Compound	Space group	expt.	Method	Atomic volume [Å³/atom]
AlSbO3(SeO3)	P3	-	r2SCAN+D4	11.4
GaAl5O9	C2/m, #12	-	r2SCAN	9.5
CsTh2As3	P-3m1, #164	-	rev-vdW-DF2	32.5
Li25Zr12CN23	P1, #1	-	r2SCAN	10.0
Ir4GaGe3	Pm, #6	-	PBEsol	15.5
Ac2O2Te	P-3m1	-	r2SCAN	25.1
LiAlAs4	F222, #22	-	r2SCAN+rVV10	21.9
CuGePS	Pca21, #29	-	r2SCAN	18.7
Ta2C	P63mc, #186	Ta2C (P-3m1): volume 13.77 Å³/atom (293 K, diffraction)	PBEsol	13.7
TiO(SeO4)	P4/n, #85	-	r2SCAN+U+rVV10	11.7
Sc3Mg8Al	P-3m1, #164	-	r2SCAN	22.3
Sr2PBr	R-3m, #166	-	r2SCAN+rVV10	31.3